DFT results

[r2SCAN+SOC] Al4CN2O in I-42m: calculated energy band gap = 2.48 eV
[vdW-DF3-opt1] Y3ScP4 in No. 221: atomic volume = 21.3 Å³ per atom
[HSE06] SrCaCdAsSb in No. 36, under uniaxial strain of +2% in the [100] direction (remark: without LO-TO splitting): top zone-centre optical mode = 215 cm^-1
[LDA] Li2CaOSe in No. 123: electron effective mass = 0.36 m₀
[r²SCAN] NaZnSb in No. 186: calculated minimum direct band gap = 0.378 eV
[r²SCAN] cubic BAs in F-43m, +5.4% shear strain between [110] and [001]: calculated energy band gap = 1.03 eV; vs lab value: unstrained BAs (cubic (zinc blende), F-43m): band gap 1.82 eV (single crystal, 300 K, UV-visible absorption)
[HSE06] Ca2P2O7 in C2/m: lattice parameter a = 6.881 Å, unit-cell parameter b = 9.149 Å, unit-cell edge length c = 4.675 Å, density = 2.920 g/cm^3, ⟨dNN⟩ = 1.672 Å, interaxial angle β in the conventional cell = 100.9 degrees; vs lab value: Ca2P2O7 (phase not stated): density 3.09 g/cm³ (288 to 298 K)
[Stillinger-Weber (force field)] Cd3Zn3S4Se2 in P3m1: bulk modulus B0 = 70 GPa
[SevenNet-l3i5 (machine-learned potential)] ZrRh2Ni in P4/mmm: isotropic shear modulus μ (Hill approximation) = 61.08 GPa, Hill-averaged Young's modulus = 165.5 GPa, single-crystal elastic constant C11 = 247.7 GPa, single-crystal elastic constant C12 = 131.4 GPa, single-crystal elastic constant C13 = 169.8 GPa, single-crystal elastic constant C33 = 295.0 GPa
[LDA] CdHg2SeTe2 in No. 156: single-crystal elastic constant C44 = 12.41 GPa, Poisson's ratio (Hill) = 0.364, longitudinal acoustic velocity (polycrystalline average) = 3.031 km s⁻¹, transverse elastic wave velocity in the polycrystal = 1.400 km s⁻¹, Debye temperature derived from elastic moduli = 148.1 K
[rigid-ion Morse (force field)] Ba2MgO3 in No. 164 (remark: doubtful: the cell is unstable against strain in DFT): single-crystal elastic constant C11 = 61.07 GPa, single-crystal elastic constant C12 = 89.10 GPa, single-crystal elastic constant C13 = 56.49 GPa, single-crystal elastic constant C33 = 150.3 GPa, single-crystal elastic constant C44 = 52.48 GPa
[PET-MAD-S 1.6 (machine-learned potential)] TiRh2Zn in P4/mmm: lowest zone-center optical phonon frequency (negative if imaginary) = 126.3 cm^-1
[Stillinger-Weber (force field)] ordered Cd0.2Hg0.8Se in No. 82: isotropic shear modulus μ (Hill approximation) = 20.95 GPa, Hill-averaged Young's modulus = 55.41 GPa, single-crystal elastic constant C11 = 76.51 GPa, single-crystal elastic constant C12 = 38.11 GPa, single-crystal elastic constant C13 = 41.33 GPa, single-crystal elastic constant C33 = 73.31 GPa
[SevenNet-0 (machine-learned potential)] Ru4Cu3NiP4 in P-43m: lowest zone-center optical phonon frequency (negative if imaginary) = 62.00 cm^-1
[WC] Ti2Co in No. 139: net magnetic moment μ = 0.10 Bohr magnetons per atom
[HSE06] Mg2LaAg in No. 216: enthalpy of formation = -0.23 eV atom⁻¹
[PBEsol] LiRb2TeF in P4/mmm: calculated minimum direct band gap = 0.789 eV
[r²SCAN] Ti2Cr in No. 63, +2.4% [010] uniaxial strain, lateral dimensions fixed: calculated energy band gap = 0.00 eV
[SevenNet-l3i5 (machine-learned potential)] BaPd2Ge in R-3m (remark: without LO-TO splitting): top zone-centre optical mode = 183 cm^-1
[PET-MAD-S 1.6 (machine-learned potential)] Hf2ZrTi3N6 in No. 12, under uniaxial strain of +0.8% in the [100] direction: lowest zone-center optical phonon frequency (negative if imaginary) = 106.2 cm^-1
[SevenNet-l3i5 (machine-learned potential)] RbMgZnBO3Br2 in No. 146, with the lattice vectors of KMgZnBO3Br2: lowest zone-center optical phonon frequency (negative if imaginary) = 28.65 cm^-1
[PBEsol] NbPtAl2 in P4/mmm: atomic volume = 15.3 Å³ per atom
[MS1] RbKNaRhH6 in No. 156: atomic volume = 17.5 Å³ per atom
[optPBE-vdW] YPdCdGe2 in F222: atomic volume = 20.1 Å³ per atom